Calculated properties

pyrochlore La2Ti2O7 (Fd-3m), electrons | HSE06 with spin–orbit coupling | highest power factor normalised by the relaxation time at 300 K 10 ×10¹⁰ W/(m K² s) | highest power factor normalised by the relaxation time at 600 K 29 ×10¹⁰ W/(m K² s) | highest power factor normalised by the relaxation time at 900 K 39 ×10¹⁰ W/(m K² s)
orthorhombic Sr<sub>2</sub>ZnS<sub>3</sub> (Pnma, no. 62) | r²SCAN | Fröhlich α for holes 2.7 | electron Fröhlich coupling constant 1.8
AgAlSnS4 (Imma), holes | r2SCAN with spin–orbit coupling (remark: The undoped crystal's own electrons and holes change the coefficient by 10 μV/K or more up to 10¹⁹ per cm³ at 900 K, and the second set's often at heavier doping and lower temperature too. Those values hang on the gap, and on giving electrons and holes the same relaxation time. r2SCAN usually makes a gap too narrow. HSE06 gives these bands a gap of 1.41 eV) | Seebeck coefficient S at T = 600 K and doping concentration 1e+18 cm⁻³ 749 μV K⁻¹ | Seebeck coefficient S at T = 600 K and doping concentration 1e+19 cm⁻³ 553 μV K⁻¹ | Seebeck coefficient S at T = 600 K and doping concentration 1e+20 cm⁻³ 355 μV K⁻¹ | Seebeck coefficient S at T = 600 K and doping concentration 1e+21 cm⁻³ 162 μV K⁻¹
rhombohedral HgGa<sub>4</sub>P<sub>4</sub>Se (R3m, no. 160), positive charge carriers (holes) | r2SCAN with spin–orbit coupling (remark: The undoped crystal's own electrons and holes change the coefficient by 10 μV/K or more up to 10¹⁸ per cm³ at 900 K, and the second set's often at heavier doping and lower temperature too. Those values hang on the gap, and on giving electrons and holes the same relaxation time. r2SCAN usually makes a gap too narrow. HSE06 gives these bands a gap of 1.53 eV) | Seebeck coefficient S at T = 300 K and doping concentration 1e+18 cm⁻³ 441 μV K⁻¹ | Seebeck coefficient S at T = 300 K and doping concentration 1e+19 cm⁻³ 246 μV K⁻¹ | Seebeck coefficient S at T = 300 K and doping concentration 1e+20 cm⁻³ 85 μV K⁻¹ | Seebeck coefficient S at T = 300 K and doping concentration 1e+21 cm⁻³ 34 μV K⁻¹
tetragonal BaSrMg<sub>2</sub>F<sub>8</sub> (I-4, no. 82) | r²SCAN | largest electro-optic tensor element r<sub>ij</sub> 0.39 pm/V | largest product of the cubed refractive index and the Pockels coefficient 1.16 pm/V | largest n³r divided by the dielectric constant along the field 0.11 pm/V
rhombohedral InCrF<sub>6</sub> (R-3, no. 148) | r2SCAN+U and HSE06 | ε(0) 5.4
wurtzite-stannite CZGeS (Pmn21), at 300 kelvin | r²SCAN | κ<sub>ph</sub> 8.6 W/(m K) | monoisotopic lattice thermal conductivity 8.7 W/(m K) | lattice thermal conductivity at a grain size of 100 nm 3.5 W/(m K) | thermal diffusivity of the lattice 4.3 mm²/s | constant-volume heat capacity 2.02 MJ/(m³ K) | anharmonic phonon linewidth as a percentage of phonon frequency (weighted by heat capacity) 2.6
tetragonal Sr<sub>2</sub>Ca<sub>2</sub>P<sub>2</sub>O (I4/mmm, no. 139), positive charge carriers (holes) | r2SCAN with spin–orbit coupling | Seebeck coefficient S at T = 300 K and doping concentration 1e+18 cm⁻³ 566 μV K⁻¹ | Seebeck coefficient S at T = 300 K and doping concentration 1e+19 cm⁻³ 370 μV K⁻¹ | Seebeck coefficient S at T = 300 K and doping concentration 1e+20 cm⁻³ 193 μV K⁻¹ | Seebeck coefficient S at T = 300 K and doping concentration 1e+21 cm⁻³ 54 μV K⁻¹
tetragonal Hg<sub>2</sub>SnSiAs<sub>4</sub> (I-4, no. 82), T = 600 K | r2SCAN+rVV10 | κ<sub>ph</sub> 0.42 W/(m K) | monoisotopic lattice thermal conductivity 0.42 W/(m K) | lattice thermal conductivity at a grain size of 100 nm 0.38 W/(m K) | thermal diffusivity of the lattice 0.27 mm²/s | constant-volume heat capacity 1.57 MJ/(m³ K) | anharmonic phonon linewidth as a percentage of phonon frequency (weighted by heat capacity) 7.5
orthorhombic Cs<sub>2</sub>Mn<sub>3</sub>S<sub>4</sub> (Ibam, no. 72) | r2SCAN+rVV10 (remark: without LO-TO splitting) | highest optical phonon frequency at Γ 324 cm⁻¹
trigonal MgSnTeO<sub>6</sub> (P-31c, no. 163), T = 300 K | r²SCAN | a-axis κ<sub>ph</sub> within one 100 nm crystallite 7.3 W/(m K) | κ<sub>L</sub> along b in a single 100 nm grain 7.3 W/(m K) | intragrain lattice thermal conductivity along c for a grain size of 100 nm 3.2 W/(m K)
orthorhombic NiCu<sub>3</sub> (Cmmm, no. 65) | r²SCAN | per cent change in a-axis length for a unit-cell volume change of 1 per cent 0.34 | relative change in lattice constant b (%) for a volume expansion of 1% 0.31 | relative change in cell parameter c (%) for a relative volume change of 1% 0.34
tetragonal GdBi<sub>2</sub>O<sub>4</sub>I (P4/mmm, no. 123) | r2SCAN and PBEsol | highest LO frequency of the IR-active modes 499 cm⁻¹
rhombohedral SrAl<sub>2</sub>O(BO<sub>3</sub>)<sub>2</sub> (R-3c, no. 167) | r²SCAN | average volume per atom 13.9 Å³ per atom [experiment: volume 13.76 Å³/atom (diffraction)]
tetragonal Ga<sub>2</sub>TeSe<sub>2</sub> (I4<sub>1</sub>md, no. 109), mobile electrons | HSE06 with spin–orbit coupling | highest power factor normalised by the relaxation time at 300 K 12 ×10¹⁰ W/(m K² s) | highest power factor normalised by the relaxation time at 600 K 35 ×10¹⁰ W/(m K² s) | highest power factor normalised by the relaxation time at 900 K 51 ×10¹⁰ W/(m K² s)
orthorhombic SrAg<sub>2</sub>SnSe<sub>4</sub> (I222, no. 23) | r2SCAN+rVV10 | vibrational Helmholtz free energy at 50 K 19 meV per atom | vibrational Helmholtz free energy at 100 K 11 meV per atom | vibrational Helmholtz free energy at 200 K -19 meV per atom | vibrational Helmholtz free energy at 298 K -61 meV per atom | vibrational Helmholtz free energy at 600 K -233 meV per atom | vibrational Helmholtz free energy at 1000 K -521 meV per atom